Calculated properties

rock-salt GdAs was studied in r2SCAN+D3, where its calculated band gap Eg equals 0.00 eV. orthorhombic AgCs₂F₄ [Cmce, No. 64] was studied in PBE, where its magnetic moment per atom equals 0.14 μB per atom. Measurements on it find a saturation moment per atom of 0.1143 μB (K2NiF4-type layered perovskite, powder, 5 K, field-magnetization scan).